Computed values

At the DFT (r2SCAN) level, TlYbBr3 (thallium ytterbium bromide) [Pm-3m] (remark: 4f levels left out) shows a polycrystalline shear modulus in the Voigt-Reuss-Hill approximation of 12.86 GPa, an E_VRH of 33.36 GPa, a second-order elastic constant C11 of 62.93 GPa, a second-order elastic constant C12 of 9.68 GPa and a second-order elastic constant C44 of 7.52 GPa.
According to PBEsol0, Ca2Al2O5 [Ima2] (at 4 GPa) has a calculated Eg of 6.06 eV.
According to EAM (force field), Fe3Co2Al3 [R3m] (at 9 GPa) has a volume of 12.0 Å³ per atom.
According to DFT (r2SCAN), Al2GaN2As [I4mm] has an electronic density of states near the Fermi level (within about 0.2 eV) of 0.183 states/eV per atom.
At the DFT (PBEsol) level, Fe2Te3O12 [P21/c] (remark: not the ground state) shows a formation energy of -0.82 eV per atom.
According to MACE-MPA-0 (machine-learned potential), MoFe3B4 (molybdenum iron boride) [Cc] has a transverse acoustic velocity vT in polycrystalline form of 4.193 km s⁻¹ and a Debye temperature (elastic) of 680.8 K.
At the DFT (r2SCAN) level, MgB2GeO6 [R-3] (at a pressure of 2 GPa) shows an E_onset (α = 10 μm⁻¹) of 6.606 eV, a reflectance R at λ = 589 nm of 7.856 %, a refractive index at a wavelength of 589 nm of 1.779, an extinction coefficient at 589 nm of 0.000, a refractive index at a wavelength of 193 nm of 2.103 and an extinction coefficient at 193 nm of 0.099.
At the DFT (PBEsol) level, K4RuO4 [C2/m] (remark: doubtful: the gap is so narrow that the bands may be inverted) shows a me* of 4.26 m0.
At the vdW-DF-C09 level, NbMoTe4 (niobium molybdenum telluride) [Amm2] shows an electronic density of states near the Fermi level (within about 0.2 eV) of 0.605 states/eV per atom.
According to MACE-MPA-0 (machine-learned potential), BaAl4S7 (barium aluminum sulfide) [C2/c] has a lowest q = 0 optical phonon frequency ν_opt (minus sign if imaginary) of 34.97 1/cm.
According to v2-sregTM, Sc3O (scandium oxide) [P6_322] (biaxially strained by +1% in the (0001) plane) has a calculated Eg of 0.00 eV.
According to OFR2, Sr2Cu2SnGe3 (strontium copper tin germanide) [Amm2] has an electronic density of states near the Fermi level (within about 0.2 eV) of 0.348 states/eV per atom.
According to rSCAN, Pb3ZrTi2O9 (lead zirconium titanium oxide) [P4/mmm] (at a pressure of 1.5 GPa) has a calculated Eg of 1.95 eV.
According to SCAN, Zr2GaC MAX phase has an electronic density of states near the Fermi level (within about 0.2 eV) of 0.318 states/eV per atom.
At the DFT (r2SCAN) level, intermetallic Ba6NiAg [P-31c] shows an electronic density of states near the Fermi level (within about 0.4 eV) of 0.954 states/eV per atom, a polycrystalline shear modulus in the Voigt-Reuss-Hill approximation of 6.20 GPa, an E_VRH of 15.78 GPa, a second-order elastic constant C11 of 20.17 GPa, a second-order elastic constant C12 of 7.01 GPa and a second-order elastic constant C13 of 6.11 GPa.
At the r2SCAN+SOC level, Mo4ZrN4 (molybdenum zirconium nitride) [I4/m] shows an electronic density of states near the Fermi level (within about 0.2 eV) of 0.417 states/eV per atom.
According to DFT (PBEsol), intermetallic MnAl2 [P4/mmm] (at the lattice parameters of MnGa2) has an electronic density of states near the Fermi level (within about 0.2 eV) of 0.650 states/eV per atom, an average vF of 3.315 10⁵ m/s, a spin polarisation of the electronic states near the Fermi level of 9.68 %, a polycrystalline shear modulus in the Voigt-Reuss-Hill approximation of 72.77 GPa, an E_VRH of 176.4 GPa and a second-order elastic constant C11 of 259.3 GPa.
According to HSE06+D3, C2N2S3 [Pnma] has a calculated min. direct gap of 3.998 eV.
According to DFT (r2SCAN), In4NPSb2 [R3m] has a formation energy of 0.02 eV per atom.
According to GW (G₀W₀@r2SCAN), CaGaAlSe2TeS [P1] has a calculated min. direct gap of 3.505 eV.
Experimentally, C14H10 (P21) at ambient pressure has a volume of 10.09 Å³/atom (diffraction). According to rVV10, C14H10 [P2_1] (at a pressure of 2 GPa) has a volume of 8.5 Å³ per atom.
At the PET-OMat-S (machine-learned potential) level, GeRuSi [Pnma] shows a bulk modulus B0 of 152 GPa.
According to hybrid DFT (HSE06), intermetallic La6FeBi2 [P-62m] (remark: doubtful) has a volume of 34.1 Å³ per atom.
According to DFT-LDA, RbLiH2Br2Cl2 [C2] (-1.2% axial strain in the [010] direction) has a calculated Eg of 4.35 eV.